First-principles data

Task: estimate the DFT (PBEsol) result for the (11-20) facet of Cd5S4Se (R-3m) (5.8-Å-thick slab).
Answer: vacuum work function 4.98 eV

Q: What does r2SCAN meta-GGA give for La3Al3TlSn2 (Cm)?
A: The E_f is -0.62 eV per atom.

Q: What does PET-OMat-S (machine-learned potential) give for a neutral phosphorus-site vacancy (V(P)) (4-fold site) in Y2Cu2P3 (P-1) (28-atom simulation cell, with respect to the elemental phases)?
A: The defect formation energy is 2.66 eV.

Q: What does PBEsol+DMFT give for a neutral palladium-site vacancy (V(Pd)) in MnPdNi4 (F-43m) (calculated in a cell of 24 atoms)?
A: The largest paramagnetic-state d-shell local moment at long times is 3.879 μ_B and the maximum short-time (τ = 0) d-shell moment is 3.982 μ_B.

Q: What does r2SCAN-L give for a silver atom occupying a copper lattice site (Ag(Cu)) in SrCu4As2 (P42/mnm) (1 out of 16)?
A: The density of states N(E) averaged over approximately EF ± 0.4 eV is 0.236 states/eV per atom.

Q: What does PET-OMat-S (machine-learned potential) give for NaFeP (P4/nmm) (remark: without LO-TO splitting)?
A: The highest Γ-point phonon frequency is 391 1/cm.

Q: What does r2SCAN+rVV10 give for an atomically thin sheet of PbO (P63mc) (thickness of 2 layers) (remark: doubtful)?
A: The EA is 2.36 eV.

Q: What does r2SCAN meta-GGA give for the (10-10) surface of Pd2Au3CuSn6 (P-3m1) (3.6 Å film)?
A: The surface energy γ is 0.71 J/m².

Q: What does r2SCAN+D3(BJ) give for a lutetium atom occupying a titanium lattice site (Lu(Ti)) in TiS3 (P21/m) (1 out of 8)?
A: The unit-cell parameter a is 5.011 Å, the b lattice parameter is 3.423 Å, the c-axis length is 8.895 Å, the mean dopant-site bond length (CN = 8) is 2.691 Å and the per-atom volume change ΔV/V0 is 2.807 %.

Task: estimate the r2SCAN+SOC result for neutral interstitial argon (Ar(i)) in Au7Ag2 (P-31m) (calculated in a cell of 27 atoms) (remark: doubtful).
Answer: density of states N(E) averaged over approximately EF ± 0.4 eV 0.289 states/eV per atom

Q: What does r2SCAN+SOC give for a neutral calcium antisite on the magnesium site (Ca(Mg)) in CaMgSn6 (P4/mmm) (32-atom simulation cell, with respect to the elemental phases) (remark: doubtful: it includes the strain energy of another functional's geometry)?
A: The defect formation energy is -1.94 eV.

Q: What does DFT-LDA give for the (010) surface of YSc5S6 (C2/m) (16.5 Å film)?
A: The density of states N(E) averaged over approximately EF ± 0.2 eV is 0.489 states/eV per atom.

When undoped La2MoO6 (I-42m) is measured, the band gap is 3.65 eV (powder, absorption edge from reflection spectrum).
Task: estimate the HSE06 hybrid DFT result for a niobium atom occupying a molybdenum lattice site (Nb(Mo)) in La2MoO6 (P21/c) (1 out of 4).
Answer: computed widest DOS gap near the Fermi level EF 2.982 eV, computed HOMO-LUMO energy gap ΔEHL 0.860 eV, net spin magnetic moment per cell 1 μ_B and max. atomic spin moment ms 0.293 μ_B

Q: What does PET-OMAD-S (machine-learned potential) give for neutral interstitial silver (Ag(i)) in PtNiAgAl3 (P3m1) (24-atom simulation cell, with respect to the elemental phases) (remark: doubtful: a label or description may not fit the structure that was computed)?
A: The defect formation energy is 1.69 eV.

Task: estimate the DFT (PBEsol) result for Hf12Ir3Pt (Fm-3).
Answer: density of states N(E) averaged over approximately EF ± 0.4 eV 1.070 states/eV per atom and energy of mixing ΔE_mix (reference states: Hf3Pt and Hf3Ir, both in space group Pm-3n) -0.453 meV/atom

Q: What does HSE06 hybrid DFT give for Y2Rh3PdGa4 (C222)?
A: The density of states N(E) averaged over approximately EF ± 0.4 eV is 0.446 states/eV per atom.

Q: What does DFT (PBEsol) give for AuCuNi3Sn2 (Cm)?
A: The E_f is -0.02 eV per atom.

Q: What does DFT (PBEsol) give for CdZn2S3 (Imm2)?
A: The atomic volume is 20.9 Å3/atom.

Q: What does rev-vdW-DF2 give for Pt substituting for Al in B2 PdAl (Pm-3m) (1 in 16)?
A: The density of states N(E) averaged over approximately EF ± 0.4 eV is 0.300 states/eV per atom.

In the lab, undoped Al2O3 (θ, C2/m) shows a band gap of 7.4 eV.
Task: estimate the HSE06 hybrid DFT result for an arsenic atom occupying an aluminum lattice site (As(Al)) (4-fold site) in θ-Al2O3 (1 out of 16).
Answer: computed widest DOS gap near the Fermi level EF 4.626 eV and computed HOMO-LUMO energy gap ΔEHL 4.626 eV

Q: What does PBEsol+SOC give for the (001) surface of Ca3FeN3 (Cmcm) (5.0 Å film)?
A: The computed bandgap is 0.00 eV.

Q: What does DFT (PBEsol) give for the (010) facet of alpha-HGaO2 (Pnma) (5.9-Å-thick slab)?
A: The surface energy γ is 1.12 J/m².

Task: estimate the PET-OMat-S (machine-learned potential) result for Co3CuAl (P2/m).
Answer: polycrystalline shear modulus in the Voigt-Reuss-Hill approximation 69.21 GPa, Young's modulus (Voigt–Reuss–Hill average) 180.8 GPa, highest Γ-point phonon frequency of the simulation cell 488.9 1/cm, energy of mixing ΔE_mix (reference states: Cu4Al and Co4Al, both in space group R-3m) 56.27 meV/atom, polycrystalline Poisson's ratio ν (Hill average) 0.306 and polycrystalline P-wave velocity 5.695 km s⁻¹

Q: What does PBEsol+D3 give for BaSr2Cu3As3 (R32)?
A: The density of states N(E) averaged over approximately EF ± 0.4 eV is 0.249 states/eV per atom.

Task: estimate the r2SCAN+rVV10 result for Sn3ZnO4 (Pm).
Answer: bulk modulus B 32 GPa

Q: What does r2SCAN meta-GGA give for neutral interstitial nitrogen (N(i)) in YNb3Fe8 (P3m1) (calculated in a cell of 36 atoms)?
A: The largest displacement magnitude among host-lattice atoms is 0.382 Å.

Q: What does DFT (PBEsol) give for the (110) surface of RhAl4Ge (I41/amd) (6.3 Å film)?
A: The surface energy γ is 1.34 J/m².

Task: estimate the DFT-LDA result for a neutral potassium-site vacancy (V(K)) in trigonal K2SiH6 (calculated in a cell of 54 atoms) (remark: doubtful).
Answer: net spin magnetic moment per cell 0.333 μ_B and max. atomic spin moment ms 0.012 μ_B

Q: What does DFT (PBEsol) give for a neutral palladium-site vacancy (V(Pd)) (site 4 of 7) in Pt3Pd13 (Amm2) (in the palladium-rich limit, using a cell of 32 atoms)?
A: The defect formation energy is 1.44 eV.

Q: What does HSE06 hybrid DFT give for a neutral titanium-site vacancy (V(Ti)) (14-fold site) in Ti4ZnN2 (Cmcm) (calculated in a cell of 42 atoms)?
A: The density of states N(E) averaged over approximately EF ± 0.4 eV is 0.359 states/eV per atom.

Task: estimate the r2SCAN+D3(BJ) result for a zirconium atom occupying a bismuth lattice site (Zr(Bi)) (site 1 of 3) in Sc2Bi3SbTe9 (Cm) (16.7% Zr doping).
Answer: net spin magnetic moment per cell 1 μ_B and max. atomic spin moment ms 0.600 μ_B

Task: estimate the DFT (PBEsol) result for WNiAl2 (Fm-3m).
Answer: bulk modulus B 174 GPa